Compound & Space group & Case & measured & Theory & Remark & Result \\
\hline
orthorhombic Ga$_3$AlN$_2$P$_2$ & Cmm2 & biaxially strained by +3.6% in the (001) plane & - & MACE-MPA-0 (machine-learned potential) & - & cell volume per atom 16.2 A^3/atom \\
monoclinic cadmium metavanadate & C2/m & - & volume 12.01 Å³/atom (diffraction) & SevenNet-0 (machine-learned potential) & - & cell volume per atom 14.7 A^3/atom \\
rhombohedral WSTe & R3m & (0001)-plane biaxial strain: +1%, cell clamped out of plane & - & PBE+D3(BJ) & - & total energy per atom referenced to zero strain 2.773 meV/atom; mean biaxial stress (tension positive) 2.211 GPa \\
tetragonal MnFePd$_3$Ni$_3$ & P4mm & biaxially strained by -1% in the (001) plane & - & DFT (PBE) & - & magnetic moment per atom 1.19 Bohr magnetons per atom \\
Ni3Fe & I4/mmm & - & - & r2SCAN meta-GGA & doubtful: it includes the strain energy of another functional's geometry & energy difference ΔE with respect to the R$\bar{3}$m phase -89.20 meV/atom \\
monoclinic Li$_2$N$_2$S$_3$O$_3$ & C2 & - & - & DFT-LDA & - & cell volume per atom 12.6 A^3/atom \\
orthorhombic Ge$_2$SiC & Pmm2 & uniaxial [010] strain of -1% & - & DFT (PBE) & - & lattice parameter a 3.211 angstrom; b 3.772 angstrom; c-axis lattice parameter 5.369 angstrom; ρ 4.733 g/cm3; average nearest-neighbor distance 2.077 angstrom; minimum distance from Ge to its nearest neighbors 2.116 angstrom \\
trigonal InGa$_2$P$_2$As & P3m1 & - & - & MACE-MPA-0 (machine-learned potential) & - & compression modulus 68 GPa \\